Simulation summary

Calculations on lithium cobalt(II) phosphate (LiCoPO4) (No. 15) (T/K = 300) with r²SCAN+U yield a lattice thermal conductivity (κ_l) along [100] of 7.2 W/m·K, a lattice thermal conductivity along the b axis of 7.3 W/m·K and a lattice thermal conductivity along the c axis of 7.4 W/m·K.

Calculations on AgBS2 (I-42d) (at 600 K) with r2SCAN yield a lattice component of thermal conductivity (κ_l) of 1.5 W/m·K, a phonon thermal conductivity of the isotopically pure crystal of 1.5 W/m·K, a lattice thermal conductivity κ_L for 100 nm grains of 1.4 W/m·K, a lattice component of thermal diffusivity of 0.60 mm²/s, a volumetric specific heat at constant volume of 2.42 MJ/(m³ K) and a heat-capacity-weighted mean anharmonic linewidth relative to frequency (%) of 6.3.

With r²SCAN+U, we obtain for Ba2NiTe4O10Cl2 (P-1) (at 300 K) a lattice thermal conductivity (κ_l) along [100] of 1.8 W/m·K, a lattice thermal conductivity along the b axis of 1.4 W/m·K and a lattice thermal conductivity along the c axis of 2.1 W/m·K.

With r2SCAN, we obtain for iron monoboride (FeB) (No. 63) (T/K = 300) (remark: metallic, and in good metals electrons carry most of the heat; the lattice part leaves out scattering by electrons, so may be too high) a lattice component of thermal conductivity (κ_l) of 64 W/m·K, a phonon thermal conductivity of the isotopically pure crystal of 68 W/m·K, a lattice thermal conductivity κ_L for 100 nm grains of 30 W/m·K, a lattice component of thermal diffusivity of 17 mm²/s, a volumetric specific heat at constant volume of 3.68 MJ/(m³ K) and a heat-capacity-weighted mean anharmonic linewidth relative to frequency (%) of 0.62. In experiments on FeB (Pnma), the thermal conductivity is 12 W/(m K) (293 K).

With r²SCAN+U, we obtain for Ca2MoNbO6 (No. 14) (T/K = 300) a lattice thermal conductivity (κ_l) along [100] of 6.0 W/m·K, a lattice thermal conductivity along the b axis of 5.7 W/m·K and a lattice thermal conductivity along the c axis of 6.1 W/m·K.

With r2SCAN, we obtain for BNOSr (No. 14) (T/K = 300) a lattice component of thermal conductivity (κ_l) of 2.3 W/m·K, a phonon thermal conductivity of the isotopically pure crystal of 2.3 W/m·K, a lattice thermal conductivity κ_L for 100 nm grains of 1.8 W/m·K, a lattice component of thermal diffusivity of 1.1 mm²/s, a volumetric specific heat at constant volume of 2.06 MJ/(m³ K) and a heat-capacity-weighted mean anharmonic linewidth relative to frequency (%) of 1.8.

With r2SCAN, we obtain for MgZn2WN4 (I-42m) (at 300 K) a lattice component of thermal conductivity (κ_l) of 38 W/m·K, a phonon thermal conductivity of the isotopically pure crystal of 40 W/m·K, a lattice thermal conductivity κ_L for 100 nm grains of 13 W/m·K, a lattice component of thermal diffusivity of 16 mm²/s, a volumetric specific heat at constant volume of 2.47 MJ/(m³ K) and a heat-capacity-weighted mean anharmonic linewidth relative to frequency (%) of 0.90.

With r2SCAN, we obtain for magnesium selenate (MgSeO4) (No. 64) (T/K = 300) a lattice component of thermal conductivity (κ_l) of 2.2 W/m·K, a phonon thermal conductivity of the isotopically pure crystal of 2.2 W/m·K, a lattice thermal conductivity κ_L for 100 nm grains of 2.0 W/m·K, a lattice component of thermal diffusivity of 0.86 mm²/s, a volumetric specific heat at constant volume of 2.57 MJ/(m³ K) and a heat-capacity-weighted mean anharmonic linewidth relative to frequency (%) of 5.2.

With r2SCAN, we obtain for InS6Y3 (No. 58) (T/K = 300) a lattice component of thermal conductivity (κ_l) of 1.6 W/m·K, a phonon thermal conductivity of the isotopically pure crystal of 1.6 W/m·K, a lattice thermal conductivity κ_L for 100 nm grains of 1.4 W/m·K, a lattice component of thermal diffusivity of 0.90 mm²/s, a volumetric specific heat at constant volume of 1.78 MJ/(m³ K) and a heat-capacity-weighted mean anharmonic linewidth relative to frequency (%) of 2.7.

Calculations on Mg6O8Si (No. 225) (T/K = 600) with r2SCAN yield a lattice component of thermal conductivity (κ_l) of 8.2 W/m·K, a phonon thermal conductivity of the isotopically pure crystal of 8.3 W/m·K, a lattice thermal conductivity κ_L for 100 nm grains of 6.6 W/m·K, a lattice component of thermal diffusivity of 2.1 mm²/s, a volumetric specific heat at constant volume of 3.93 MJ/(m³ K) and a heat-capacity-weighted mean anharmonic linewidth relative to frequency (%) of 2.5.

With r2SCAN, we obtain for ErNaSe2 (No. 166) (T/K = 300) a lattice thermal conductivity (κ_l) along [100] of 4.3 W/m·K, a lattice thermal conductivity along the b axis of 4.3 W/m·K and a lattice thermal conductivity along the c axis of 1.4 W/m·K.

Calculations on BeP2Sn (No. 122) (T/K = 600) with r2SCAN yield a lattice thermal conductivity (κ_l) along [100] of 16 W/m·K, a lattice thermal conductivity along the b axis of 16 W/m·K and a lattice thermal conductivity along the c axis of 14 W/m·K.

Calculations on Mg2STe (No. 122) (T/K = 300) with r²SCAN+rVV10 yield a lattice component of thermal conductivity (κ_l) of 8.4 W/m·K, a phonon thermal conductivity of the isotopically pure crystal of 8.8 W/m·K, a lattice thermal conductivity κ_L for 100 nm grains of 3.9 W/m·K, a lattice component of thermal diffusivity of 6.2 mm²/s, a volumetric specific heat at constant volume of 1.37 MJ/(m³ K) and a heat-capacity-weighted mean anharmonic linewidth relative to frequency (%) of 0.85.

Calculations on Cr3CuO16P4 (No. 6) (T/K = 600) with r²SCAN+U yield a lattice thermal conductivity (κ_l) along [100] of 5.3 W/m·K, a lattice thermal conductivity along the b axis of 5.6 W/m·K and a lattice thermal conductivity along the c axis of 5.1 W/m·K.

With r²SCAN+U, we obtain for BaMnO8S2 (No. 148) (T/K = 600) a lattice component of thermal conductivity (κ_l) of 1.2 W/m·K, a phonon thermal conductivity of the isotopically pure crystal of 1.2 W/m·K, a lattice thermal conductivity κ_L for 100 nm grains of 1.1 W/m·K, a lattice component of thermal diffusivity of 0.45 mm²/s, a volumetric specific heat at constant volume of 2.72 MJ/(m³ K) and a heat-capacity-weighted mean anharmonic linewidth relative to frequency (%) of 7.0.

With r2SCAN, we obtain for wurtzite magnesium monoxide (No. 186) (T/K = 300) a lattice component of thermal conductivity (κ_l) of 110 W/m·K, a phonon thermal conductivity of the isotopically pure crystal of 120 W/m·K, a lattice thermal conductivity κ_L for 100 nm grains of 61 W/m·K, a lattice component of thermal diffusivity of 43 mm²/s, a volumetric specific heat at constant volume of 2.54 MJ/(m³ K) and a heat-capacity-weighted mean anharmonic linewidth relative to frequency (%) of 0.43. In experiments on MgO (Fm-3m), the thermal conductivity is 36 W/(m K) (filler material).

Calculations on AgCaSb (No. 186) (T/K = 300) with r²SCAN+rVV10 yield a lattice thermal conductivity (κ_l) along [100] of 1.4 W/m·K, a lattice thermal conductivity along the b axis of 1.4 W/m·K and a lattice thermal conductivity along the c axis of 1.5 W/m·K. Experimentally, AgCaSb (Pnma) has a thermal conductivity of 0.59 W/(m K) (polycrystal, 98% dense, 300 K, less the electrons' part, laser flash with Dulong-Petit heat capacity).

With r2SCAN, we obtain for SrUO4 (Pbcm) (at 300 K) a lattice thermal conductivity (κ_l) along [100] of 1.6 W/m·K, a lattice thermal conductivity along the b axis of 2.3 W/m·K and a lattice thermal conductivity along the c axis of 2.5 W/m·K.

Calculations on ferroelectric RbH2PO4 (Fdd2) (at 300 K) with r2SCAN yield a lattice component of thermal conductivity (κ_l) of 1.7 W/m·K, a phonon thermal conductivity of the isotopically pure crystal of 1.7 W/m·K, a lattice thermal conductivity κ_L for 100 nm grains of 1.5 W/m·K, a lattice component of thermal diffusivity of 0.98 mm²/s, a volumetric specific heat at constant volume of 1.72 MJ/(m³ K) and a heat-capacity-weighted mean anharmonic linewidth relative to frequency (%) of 4.4.

With r2SCAN, we obtain for GeO4Ti (No. 65) (T/K = 600) a lattice thermal conductivity (κ_l) along [100] of 5.9 W/m·K, a lattice thermal conductivity along the b axis of 7.5 W/m·K and a lattice thermal conductivity along the c axis of 13 W/m·K.

With r²SCAN+rVV10, we obtain for Ba2BiInS5 (Cmc21) (at 600 K) a lattice component of thermal conductivity (κ_l) of 0.89 W/m·K, a phonon thermal conductivity of the isotopically pure crystal of 0.90 W/m·K, a lattice thermal conductivity κ_L for 100 nm grains of 0.77 W/m·K, a lattice component of thermal diffusivity of 0.60 mm²/s, a volumetric specific heat at constant volume of 1.50 MJ/(m³ K) and a heat-capacity-weighted mean anharmonic linewidth relative to frequency (%) of 6.2.

Calculations on Bi2BrO4Pr (No. 123) (T/K = 600) with r2SCAN yield a lattice thermal conductivity (κ_l) along [100] of 3.8 W/m·K, a lattice thermal conductivity along the b axis of 3.8 W/m·K and a lattice thermal conductivity along the c axis of 0.68 W/m·K.

With r2SCAN, we obtain for AlIrLaO6 (No. 163) (T/K = 600) a lattice component of thermal conductivity (κ_l) of 2.5 W/m·K, a phonon thermal conductivity of the isotopically pure crystal of 2.5 W/m·K, a lattice thermal conductivity κ_L for 100 nm grains of 2.2 W/m·K, a lattice component of thermal diffusivity of 0.85 mm²/s, a volumetric specific heat at constant volume of 2.96 MJ/(m³ K) and a heat-capacity-weighted mean anharmonic linewidth relative to frequency (%) of 3.5.

With r²SCAN+U, we obtain for gadolinium ferrite (GdFeO3) (No. 62) (T/K = 300) a lattice component of thermal conductivity (κ_l) of 5.7 W/m·K, a phonon thermal conductivity of the isotopically pure crystal of 5.8 W/m·K, a lattice thermal conductivity κ_L for 100 nm grains of 3.7 W/m·K, a lattice component of thermal diffusivity of 2.0 mm²/s, a volumetric specific heat at constant volume of 2.89 MJ/(m³ K) and a heat-capacity-weighted mean anharmonic linewidth relative to frequency (%) of 2.4.